crystal  space group  experimental value  functional  result
FeCo₆Ni  Pm, No. 6  -  GGA-PBE  DOS near EF (about ±0.2 eV) 1.024 states/eV per atom; spin polarisation near the Fermi level -68.87 %; maximum local spin moment 2.486 μ_B
CsCl-type YCu  -  C11 = 113.4 GPa (300 K, experiment quoted from Morris et al. 2004), C12 = 48.4 GPa (300 K, experiment quoted from Morris et al. 2004)  GGA-PBE  DOS near EF (about ±0.2 eV) 0.602 states/eV per atom; Fermi velocity averaged over the Fermi surface 5.661 10⁵ m/s; polycrystalline shear modulus in the Voigt-Reuss-Hill approximation 35.38 GPa; Hill-averaged Young's modulus 90.62 GPa; elastic stiffness coefficient c11 114.5 GPa; elastic stiffness coefficient c12 46.00 GPa